Calculated properties

Within PBE+D3(BJ), SSeSn (space group No. 8) (Cm ordered phase, 42% dissimilar pairs) is found to have a calculated density of 5.283 g/cm3, a mean nearest-neighbour (NN) spacing of 2.635 angstrom, a cell parameter a of 24.54 angstrom, a b of 3.758 angstrom, a c-axis lattice parameter of 6.495 angstrom and an interaxial angle β in the conventional cell of 105.3 deg. GaAlO3 (space group R3c) (+0.5% biaxial strain in the (0001) plane) was studied in PET-MAD-S 1.6 (machine-learned potential), where its mean atomic volume equals 9.1 Å³ per atom. A sheet of ordered Hg0.5Zn0.5Cl2 (uniaxial strain ε_yy = +1.5%, y in-plane and ⊥ shortest lattice vector) was studied in HSE06@PBE, where its conduction band minimum below the vacuum level equals 4.63 eV. NbO8TaV2 (space group No. 12) ((100)-plane biaxial strain: +1.5%) was studied in DFT-LDA, where its cell parameter a equals 9.100 angstrom, its b equals 5.964 angstrom, its c-axis lattice parameter equals 4.713 angstrom, its calculated density equals 6.541 g/cm3, its mean nearest-neighbour (NN) spacing equals 1.965 angstrom and its shortest O–neighbor distance in the first coordination shell equals 1.960 angstrom. ordered W0.125Mo0.875N (space group No. 10) ((100)-plane biaxial strain: +1%) was studied in GGA-PBE, where its mean atomic volume equals 10.2 Å³ per atom. Within GGA-PBEsol, Y2Sc2InN5 (space group I4mm) (+1% biaxial strain in the (001) plane) is found to have a total energy per atom referenced to zero strain of 2.645 meV per atom and a mean in-plane stress (negative in compression) of 3.305 GPa. Within GGA-PBEsol, Al7Si (space group No. 123) is found to have a ΔE_f of 0.03 eV/atom. chalcocyanite (CuO4S) was studied in MACE-MPA-0 (machine-learned potential), where its mean atomic volume equals 12.2 Å³ per atom. In the lab, CuO4S (Pnma) shows a volume of 11.30 Å³/atom (diffraction). Within PBE+D3(BJ), CdSnO2 (space group Pm) is found to have a N(E) within ~0.4 eV of E_F of 0.068 states/eV per atom. Within Tersoff (force field), ordered Ge0.25Si0.75 (space group No. 160) (remark: without LO-TO splitting) is found to have a highest optical phonon frequency at Γ of 518 cm-1. Experiment gives Ge0.25Si0.75 (diamond-type random alloy, Fd-3m) a highest zone-centre phonon of 502 cm⁻¹ (film, 300 K, Raman scattering). CoGePd5Si2 (space group No. 38) (uniaxially strained by -1% along [100]) was studied in PET-OMat-S (machine-learned potential), where its total energy per atom referenced to zero strain equals 0.334 meV per atom and its uniaxial tensile stress (negative in compression) equals -0.765 GPa. C2SiW (space group No. 186) ((0001)-plane biaxial strain: +1.5%) was studied in GGA-PBE, where its mean atomic volume equals 12.0 Å³ per atom. AlSb2Tl (space group No. 115) (sheared by +3% between the [100] and [001] axes) was studied in GGA-PBEsol, where its lowest optical-branch frequency at the BZ center (negative for an imaginary mode) equals 34.08 cm-1. BiC2V (space group No. 160) was studied in MACE-MPA-0+D3(BJ) (machine-learned potential) (remark: without LO-TO splitting), where its highest optical phonon frequency at Γ equals 530 cm-1. Within PET-MAD-S 1.6 (machine-learned potential), TcO3 (space group Pm-3m) is found to have a lowest optical-branch frequency at the BZ center (negative for an imaginary mode) of 278.4 cm-1. AgPd2Sb2 (space group No. 164) (pressurized to 2 GPa) was studied in GGA-PBE, where its calculated bandgap equals 0.00 eV. C4NbTa4W3 (space group No. 6) was studied in GGA-PBEsol, where its mean atomic volume equals 13.1 Å³ per atom. Within r²SCAN, Mg2O6SiSn (space group No. 146) is found to have a Hill-averaged shear modulus G_H of 103.0 GPa, an isotropic Young's modulus in the Voigt–Reuss–Hill (VRH) scheme of 258.7 GPa, a c11 of 373.9 GPa, a c12 of 142.7 GPa and a c13 of 76.91 GPa. Within GGA-PBEsol, HfO4Si (space group No. 216) is found to have a lowest optical-branch frequency at the BZ center (negative for an imaginary mode) of 54.29 cm-1 and a one-third of the trace of the high-frequency dielectric tensor of 2.243. In the lab, HfO4Si (phase not stated) shows an electronic permittivity of 3.8. Within GFN1-xTB (tight binding), CSi3 (space group No. 160) is found to have a compression modulus of 113 GPa. Within GGA-PBE, AlAsInSb (space group No. 160) is found to have a calculated density of 4.708 g/cm3, a mean nearest-neighbour (NN) spacing of 2.585 angstrom, a cell parameter a of 4.395 angstrom, a c-axis lattice parameter of 21.41 angstrom and an average of the 4 shortest interatomic distances from the Al site of 2.639 angstrom. KLaHf2O6 (space group Amm2) was studied in GGA-PBEsol, where its mean atomic volume equals 13.6 Å³ per atom. CoMn4O8Zn (space group No. 216) was studied in PBE+U, where its magnetization M equals 0.93 μB/atom. Mn2S3Zn (space group No. 12) (atomic ordering with Immm symmetry) was studied in GGA-PBEsol (remark: not the ground state), where its magnetization M equals 1.43 μB/atom.